## trigonal Co<sub>2</sub>Ge<sub>2</sub>Sn in P-3m1, no. 164
BLYP results
N(E) within ~0.2 eV of E<sub>F</sub>: 0.741 states/eV per atom

## tiemannite (HgSe), +2% biaxial strain parallel to (110)
DFT-PBEsol results
mean atomic volume: 29.4 Å³/atom
observed: unstrained HgSe (F-43m): volume 28.15 Å³/atom (diffraction)

## Cs3KPb4O6 in R3
DFT (r2SCAN) results
average ε<sub>∞</sub>: 4.295
mean long-wavelength refractive index: 2.072
optical anisotropy Δn (n<sub>e</sub> − n<sub>o</sub>): 0.008

## monoclinic HfPtRuSb<sub>2</sub>Ti in Cc, no. 9, uniaxial strain ε = +0.8% along [010]
DFT-PBEsol results
E(ε) − E(0): 0.676 meV per atom
σ (uniaxial, tension positive): 1.372 GPa

## tetragonal InSn<sub>2</sub> in I4/mmm, no. 139
AM05 results
remark: doubtful: it relaxed to a cell whose proportions differ from the given one's by over 8%
formation energy from the elements: 0.00 eV/atom

## tetragonal ordered Sn<sub>0.75</sub>Ge<sub>0.25</sub>O<sub>2</sub> in P-4m2, no. 115, +2% biaxial (110) strain at constant perpendicular cell length
rigid-ion Morse (force field) results
E(ε) − E(0): 11.64 meV per atom
average in-plane stress (tensile positive): 7.168 GPa

## orthorhombic Br<sub>4</sub>O<sub>4</sub>Sc<sub>3</sub>V in Fmm2, no. 42, pressurized to 6 GPa
PBEsol+SOC results
net magnetic moment μ: 0.17 μB/atom

## orthorhombic ordered Ge<sub>1.5</sub>Si<sub>1.5</sub>C in Pmm2, no. 25, pressurized to 1.5 GPa
hybrid DFT (HSE06) results
calculated energy band gap: 0.34 eV